Computed values

| Crystal | Symmetry | Case | Functional | Volume [Å³/atom] | observed |
|---|---|---|---|---|---|
| YZnGa<sub>2</sub> | #123 | - | PBEsol | 18.3 | - |
| Hf<sub>2</sub>ZrTe<sub>5</sub>Se | #8 | - | rVV10 | 30.6 | - |
| KHI<sub>2</sub> | #140 | - | r2SCAN+D3(BJ)-ATM | 33.8 | - |
| Y<sub>2</sub>S<sub>2</sub>Te | #71 | - | MACE-MPA-0 (machine-learned potential) | 31.0 | - |
| CuInTe<sub>2</sub> | #160 | - | r2SCAN | 30.3 | CuInTe2 (I-42d): volume = 29.33 Å³/atom (diffraction) |
| AgAlGeO<sub>4</sub> | #82 | - | TPSS | 14.6 | - |
| LaNbO4 | I41/a | - | PBEsol | 13.8 | LaNbO4 (C2/c): volume = 13.85 Å³/atom (diffraction) |
| MgMoN2 | P63/mmc | +1% uniaxial strain along [0001] | AM05 | 9.6 | unstrained MgMoN2 (P63/mmc): volume = 9.68 Å³/atom (298 K, diffraction) |
| SrPtCuZn | #160 | - | PBEsol | 20.9 | - |
| monoclinic AgCNS | - | P = 12 GPa | LDA | 12.9 | AgCNS (C2/c) at ambient pressure: volume = 17.71 Å³/atom (diffraction) |
| CaRu<sub>2</sub>Ga<sub>3</sub> | #191 | - | optB88-vdW | 18.0 | - |
| MgPd3Co2 | P-3m1 | - | HSE06 | 14.5 | - |
| Mg2YFe2 | I4/mmm | - | MACE-MPA-0 (machine-learned potential) | 19.8 | - |
| Fe2NiSi | F-43m | - | r2SCAN+rVV10 | 11.0 | - |
| KScHf<sub>2</sub>O<sub>6</sub> | #44 | - | r2SCAN | 12.7 | - |
| BiSF | #186 | - | LDA | 20.7 | - |